Calculated properties

PET-OMat-S+D3(BJ) (machine-learned potential) run on In3GaSe3S [P3m1], -1.5% biaxial strain in the (0001) plane finished: volume = 26.9 Å³ per atom
vdW-DF-cx run on rutile hafnium oxide finished: volume = 12.5 Å³ per atom; vs experiment: HfO2 (P21/c): volume 11.53 Å³/atom (diffraction)